First-principles data

* anti-bixbyite trimagnesium dinitride, Cr-on-Mg substitution, 1 in 24: SCAN+rVV10 (remark: doubtful: it includes the strain energy of another functional's geometry) substitution energy 1.9 eV
* HfSnO4 (I-4m2), Sc-on-Hf substitution, 1 in 5: LAK net spin magnetic moment per cell 1 Bohr magnetons, largest on-site spin moment 0.117 Bohr magnetons
* BaAuSb (P63/mmc): LAK calculated HOMO-LUMO energy gap ΔEHL 0.000 eV
* delafossite silver indium oxide, Zr-on-In substitution, 1 in 7: rev-vdW-DF2 calculated widest gap in the density of states around EF 0.516 eV, calculated HOMO-LUMO energy gap ΔEHL 0.000 eV; vs lab value: AgInO2 (R-3m): optical gap 2.1 eV (from a Tauc plot, at an unstated temperature, by diffuse reflectance, on a powder)
* TiCo2Al3(110) slab (P4/mmm), 4.0 Å film: HSE (remark: doubtful) spin polarization near the Fermi level -7.15 %
* Pt8ZnIn5Ga2 (Amm2): r²SCAN calculated band gap Eg 0.0 eV
* CaSb2F12 (P-1), two-dimensional (2D) nanosheet, 2 layers: HSE06+D3 calculated minimum direct band gap 7.452 eV
* FeNiSe4 (P21/c), (001) surface, 11.5 Å film: r²SCAN (remark: doubtful) calculated band gap Eg 0.0 eV
* BaCa2Sn (Cmcm): PET-OMAD-S (machine-learned potential) ΔEf -0.5 eV atom⁻¹
* Li3ClI2 (Imm2): evGW0@r2SCAN calculated widest gap in the density of states around EF 6.733 eV, calculated HOMO-LUMO energy gap ΔEHL 6.733 eV
* TiCu2Al(10-10) slab (P63/mmc), 10.6 Å film: r²SCAN surface energy σ 2.4 J m⁻²
* Ti3CuAl8 (Imm2): r²SCAN a 3.871 Å, b lattice parameter 3.949 Å, unit cell dimension c 24.00 Å